Computed values

Q: What does r2SCAN give for CsKTe (P4$_2$/mmc, No. 131) (remark: without LO-TO splitting)?
A: The ω$_{max}$(Γ) is 106 cm^-1.

Task: estimate the r²SCAN+D3(BJ) result for ordered Zr$_{0.5}$Ti$_{0.5}$Se$_2$ (P2/m, No. 10) (ε$_{biax}$ = +1.5% in the (100) plane) (remark: without LO-TO splitting).
Answer: ω$_{max}$(Γ) 279 cm^-1

Task: estimate the SOGGA11 result for RuRhCdSn (F$\bar{4}$3m, No. 216) (remark: without LO-TO splitting).
Answer: ω$_{max}$(Γ) 177 cm^-1

Task: estimate the PBEsol result for Zr$_2$GaP (Cmcm, No. 63) (remark: without LO-TO splitting).
Answer: ω$_{max}$(Γ) 406 cm^-1

Task: estimate the PBEsol result for RhSn$_2$ (I4/mcm, No. 140) (remark: without LO-TO splitting).
Answer: ω$_{max}$(Γ) 233 cm^-1

Q: What does r2SCAN give for In2B3N5 (I-4m2) (remark: without LO-TO splitting)?
A: The ω$_{max}$(Γ) is 1043 cm^-1.

Q: What does PET-OMat-S (machine-learned potential) give for Mg$_2$NiAg$_3$ (R$\bar{3}$m, No. 166) (remark: without LO-TO splitting)?
A: The ω$_{max}$(Γ) is 270 cm^-1.

Q: What does PBEsol give for PtBiTe (Pmn21) (on the lattice of PtSbTe) (remark: without LO-TO splitting)?
A: The ω$_{max}$(Γ) is 185 cm^-1.

Q: What does MACE-MPA-0 (machine-learned potential) give for Pb$_3$GeS$_4$ (Amm2, No. 38) (remark: without LO-TO splitting)?
A: The ω$_{max}$(Γ) is 270 cm^-1.

Q: What does PBEsol give for ordered Mg$_{0.5}$Cd$_{0.5}$O (R3m, No. 160) (remark: without LO-TO splitting)?
A: The ω$_{max}$(Γ) is 550 cm^-1.

Task: estimate the PBEsol result for HfZrTa2Ge2 (I4mm) (+0.5% uniaxial strain along [110]) (remark: without LO-TO splitting).
Answer: ω$_{max}$(Γ) 242 cm^-1

Q: What does MACE-MPA-0+D3(BJ) (machine-learned potential) give for Ca2SrCl6 (P-62m) (remark: without LO-TO splitting)?
A: The ω$_{max}$(Γ) is 246 cm^-1.

Q: What does GAM give for gamma-TiCu (P4/nmm) (+1.2% biaxial strain in the (100) plane) (remark: without LO-TO splitting)?
A: The ω$_{max}$(Γ) is 307 cm^-1.

As measured, SnO2 (P42/mnm) at ambient pressure has a highest zone-centre phonon of 781 cm⁻¹ (Raman).
Q: What does PBEsol give for tetragonal rutile SnO$_2$ (external pressure of 5 GPa) (remark: without LO-TO splitting)?
A: The ω$_{max}$(Γ) is 764 cm^-1.

Q: What does SG4 give for WAg$_2$Cu (P4/mmm, No. 123) (remark: without LO-TO splitting)?
A: The ω$_{max}$(Γ) is 207 cm^-1.

Task: estimate the r2SCAN result for ZrPt$_2$Ag (I4/mmm, No. 139) (remark: without LO-TO splitting).
Answer: ω$_{max}$(Γ) 197 cm^-1

Q: What does WC give for ordered RbMg$_{0.5}$Hg$_{0.5}$F$_3$ (Fm$\bar{3}$m, No. 225) (remark: without LO-TO splitting)?
A: The ω$_{max}$(Γ) is 500 cm^-1.

Q: What does PBEsol give for InAl3P2SbAs (Amm2) (remark: without LO-TO splitting)?
A: The ω$_{max}$(Γ) is 388 cm^-1.

Task: estimate the HSE03 result for FeCo$_2$Ga (Fm$\bar{3}$m, No. 225) (remark: without LO-TO splitting).
Answer: ω$_{max}$(Γ) 254 cm^-1

Task: estimate the r2SCAN result for Hg$_2$ZnSeTe$_2$ (Imm2, No. 44) (remark: without LO-TO splitting).
Answer: ω$_{max}$(Γ) 177 cm^-1

Task: estimate the PBEsol result for ZrPtNi4 (F-43m) (at 2.5 GPa) (remark: without LO-TO splitting).
Answer: ω$_{max}$(Γ) 395 cm^-1

Q: What does PBEsol give for Li$_3$Tl (Fm$\bar{3}$m, No. 225) (remark: without LO-TO splitting)?
A: The ω$_{max}$(Γ) is 349 cm^-1.

As measured, unstrained NbS2 (3-layer polytype, R3m) has a highest zone-centre phonon of 450 cm⁻¹ (Raman spectroscopy).
Q: What does GFN1-xTB (tight binding) give for 2H-NbS$_2$ (+4.5% shear, axes [1$\bar{1}$00] and [0001]) (remark: without LO-TO splitting)?
A: The ω$_{max}$(Γ) is 353 cm^-1.

Task: estimate the r2SCAN result for ordered In$_{0.8}$Al$_{0.2}$Sb (R3m, No. 160) (remark: without LO-TO splitting).
Answer: ω$_{max}$(Γ) 311 cm^-1